Simulation summary

HfSn₂Se₆ [R3̄, rhombohedral], under uniaxial strain of +3.6% in the [112̄0] direction, other dimensions fixed; rVV10 (remark: without LO-TO splitting); top zone-centre optical mode 200 cm⁻¹
Ti₅Cr [P1̄, triclinic]; SevenNet-l3i5 (machine-learned potential); bulk modulus B0 117 GPa
MgYNi4 [F-43m]; r2SCAN; lowest q = 0 optical phonon frequency ν_opt (minus sign if imaginary) 151.6 cm⁻¹
Cd5HgS6 [P31m]; r2SCAN; lowest q = 0 optical phonon frequency ν_opt (minus sign if imaginary) 35.57 cm⁻¹; orientation-averaged phonon thermal conductivity at 300 K 3.419 W m-1 K-1; c-axis component of the lattice thermal conductivity tensor at 300 K 3.826 W m-1 K-1
TiNbO₄ [Cmmm, orthorhombic]; RPA@r2SCAN; formation enthalpy -2.91 eV/atom
Zr₂Ge [I4/mcm, tetragonal]; LDA; DOS near EF (about ±0.2 eV) 0.509 states/eV per atom
ZrVPb [I4/mmm, tetragonal]; PBEsol; lowest q = 0 optical phonon frequency ν_opt (minus sign if imaginary) 58.22 cm⁻¹
Pb₂Sn₂MgTe₅ [R3m, rhombohedral]; LDA; cell volume per atom 30.3 Å³/atom
half-Heusler HfPtGe; LDA; stiffness matrix element C44 86.24 GPa; Poisson's ratio from the Hill-averaged bulk and shear moduli 0.327; polycrystalline longitudinal elastic wave velocity vl 4.464 km s⁻¹; S-wave velocity of the polycrystalline material 2.262 km s⁻¹; Debye temperature from elastic wave velocities 285.3 K
RbInSbH [P3m1, trigonal]; PBEsol; lowest q = 0 optical phonon frequency ν_opt (minus sign if imaginary) 64.44 cm⁻¹
Li₂TlAsS₄ [I4̄2m, tetragonal]; PBEsol; cell volume per atom 21.7 Å³/atom
In₃BP₄ [P4̄m2, tetragonal]; PET-OMAD-S (machine-learned potential); stiffness matrix element C44 43.52 GPa; Poisson's ratio from the Hill-averaged bulk and shear moduli 0.299; Vickers hardness predicted by an empirical model 5.465 GPa; polycrystalline longitudinal elastic wave velocity vl 5.207 km s⁻¹; S-wave velocity of the polycrystalline material 2.786 km s⁻¹; Debye temperature from elastic wave velocities 334.0 K
Hf₂ZrN [Cmmm, orthorhombic], under uniaxial strain of +1.2% in the [010] direction; r2SCAN+rVV10; DOS near EF (about ±0.2 eV) 0.428 states/eV per atom; mean Fermi speed 4.198 10⁵ m/s; strain-induced change in total energy 1.775 meV/atom; uniaxial tensile stress (negative in compression) 2.683 GPa
CsRbKSb [F-43m]; LDA (remark: doubtful); hole effective mass mh* harmonically averaged over directions 0.673 m₀
Na₃VO₄ [I4̄2m, tetragonal]; r2SCAN; calculated energy gap 4.33 eV
LaCuS2 [P3m1]; BEEF-vdW; cell volume per atom 23.5 Å³/atom [lab value: LaCuS2 (P21/c): volume = 20.86 Å³/atom (diffraction)]
ZnCN₂ [I4̄2d, tetragonal], 6 GPa; r2SCAN+D4; calculated energy gap 4.14 eV [lab value: ZnCN2 (I-42d) at ambient pressure: band gap = 4.32 eV (indirect gap)]
Zn₄OTe₃ [P4̄3m, cubic], under biaxial strain of +1.5% in the (001) plane; optB88-vdW; calculated energy gap 0.00 eV
W₅MoN₆ [P6̄m2, hexagonal]; r2SCAN; DOS near EF (about ±0.4 eV) 0.513 states/eV per atom
In3AlN4 [Pm]; r2SCAN; lowest q = 0 optical phonon frequency ν_opt (minus sign if imaginary) 89.71 cm⁻¹
TaNiSi [P6̄2m, hexagonal]; r2SCAN; calculated energy gap 0.00 eV
Sc₂SbBi [P6₃/mmc, hexagonal], 2 GPa; PBEsol (remark: without LO-TO splitting); top zone-centre optical mode 254 cm⁻¹
Rb2AgAlCl6 [Fm-3m]; HSE06; calculated energy gap 3.73 eV
A15 Fe [Pm3̄n, cubic]; optB88-vdW; magnetic moment per atom 2.25 μB/atom [lab value: Fe (Im-3m): saturation moment per atom = 2.22 μB (bulk)]
SnGeTe₄ [P4̄2c, tetragonal]; PBEsol; cell volume per atom 34.2 Å³/atom
Li2TeBr6 [R-3]; r2SCAN+rVV10 (remark: doubtful); electron band mass 1.23 m₀
BeZnS₂ [Pmc2₁, orthorhombic]; SG4; bulk modulus B0 88 GPa
Sn₂CN₄ [Aea2, orthorhombic]; HISS; calculated direct gap Eg,dir 3.762 eV
WMoRu₂ [Pmmm, orthorhombic]; LDA (VWN); DOS near EF (about ±0.2 eV) 1.059 states/eV per atom; mean Fermi speed 4.888 10⁵ m/s
BeZnSi2SbP3 [P1]; PET-OMat-S (machine-learned potential); bulk modulus B0 76 GPa
STe₂ [Fmmm, orthorhombic]; r2SCAN+D3(BJ); highest zone-center phonon frequency of the computed cell 214.8 cm⁻¹
Ti₄RhAu₃ [I4/mmm, tetragonal]; SevenNet-0 (machine-learned potential); stiffness matrix element C11 125.5 GPa; stiffness matrix element C12 154.7 GPa; stiffness matrix element C13 150.8 GPa; stiffness matrix element C33 220.2 GPa; stiffness matrix element C44 45.16 GPa